DFT results

We ran LDA on LaPt2Zn3 (space group P6/mmm) and found that its D(E) averaged from about 0.2 eV below to about 0.2 eV above EF is 0.443 states/eV per atom.

We ran PBEsol+DMFT on AgMn2InTe4 (space group I-42m) (+1.5% biaxial strain in the (001) plane, other dimensions held) and found that its maximum long-time d-shell magnetic moment in the paramagnetic phase is 4.830 μ_B and its maximum equal-time d-shell moment is 4.848 μ_B.

As measured, unstrained BN (cubic, F-43m) has a refractive index of 2.12. When w-boron nitride (-4.5% uniaxial strain along [11-20], other dimensions held) is calculated with G0W0+BSE, the refractive index at λ = 589 nm from the Bethe–Salpeter equation is 2.184.

When Cs2SeF2Br3Cl (space group Fmm2) is calculated with PET-MAD-S 1.6 (machine-learned potential) (remark: doubtful: the cell and its end members may not have kept one structure), the enthalpy of mixing ΔH_mix from the I4/mmm end members Cs2SeF2Cl4 and Cs2SeF2Br4 is 1.616 meV atom⁻¹.

We ran PBEsol on KSrCO3F (space group P-6m2) (-1% biaxial strain in the (0001) plane) and found that its lowest zone-center optical phonon frequency (negative if imaginary) is 70.67 1/cm.

We ran PBEsol on yttrium pentaphosphide (space group P2_1/m) (-1.6% uniaxial strain along [010]) and found that its lowest zone-center optical phonon frequency (negative if imaginary) is 105.4 1/cm.

As measured, unstrained GaN (P63mc) has a highest zone-centre phonon of 692 cm⁻¹ (300 K, inelastic x-ray scattering). When gallium nitride (+3% shear strain between [0001] and [1-100]) is calculated with r²SCAN (remark: without LO-TO splitting), the highest phonon wavenumber at q = 0 (without LO–TO splitting) is 696 1/cm.

We ran r²SCAN on Ir2CuZn (space group C2/m) and found that its cell volume per atom is 13.5 Å3/atom.

When Ta10MoW (space group C2/m) (-1.5% biaxial strain in the (001) plane) is calculated with PBEsol, the cell volume per atom is 17.0 Å3/atom.

We ran MACE-MPA-0 (machine-learned potential) on Ba2SnBiO6 (space group Fm-3m) and found that its B0 is 113 GPa.

When InGa5B2Sb8 (space group R3m) (-3% uniaxial strain along [11-20]) is calculated with r²SCAN, the lattice parameter a is 4.221 Å, the c-axis lattice parameter is 83.88 Å, the density is 5.733 g/cm3, the mean nearest-neighbor separation is 2.511 Å, the minimum distance from Ga to its nearest neighbors is 2.589 Å and the longest Ga bond length in the first coordination shell is 2.644 Å.

When Ti2VRh (space group P4/mmm) is calculated with HSE06, the cell volume per atom is 14.6 Å3/atom.